DFT results

Crystal & Symmetry & Method & E$_{form}$ [eV per atom] & experimental value \\
\hline
ferroselite (iron diselenide) & - & GGA-PBE & -0.4 & formation enthalpy -109 kJ/mol (give or take 0.052, at 298 K) \\
HfMnFe$_{4}$ & F$\bar{4}$3m & r²SCAN & -0.1 & - \\
Sr$_{4}$Fe$_{4}$O$_{11}$ & I4/mmm & r²SCAN & -2.3 & - \\
Cs$_{7}$V$_{2}$F$_{11}$ & I4/mmm & r²SCAN+U & -3.0 & - \\
BaCu$_{2}$SnS$_{4}$ (CBTS) & P3$_{1}$21 & HSE & -1.0 & - \\
K$_{4}$Pd$_{2}$Sn$_{9}$ & I4mm & GGA-PBE & -0.3 & - \\
KBaBiCl$_{6}$ & P$\bar{3}$1c & r²SCAN+rVV10 & -2.0 & - \\
NHS2F6 & Imm2 & rev-vdW-DF2 & -1.2 & - \\
rock-salt YSb & Fm-3m & HSE & -1.4 & formation enthalpy -249.3 kJ/mol (powder, high-temperature direct synthesis calorimetry) \\
NiBe$_{2}$B$_{3}$ & P2$_{1}$/m & r²SCAN & -0.1 & - \\
CsLi$_{2}$FeF$_{6}$ & Imm2 & r²SCAN+U & -2.9 & - \\
SbICl8 & Cm & r²SCAN+D4 & -0.6 & - \\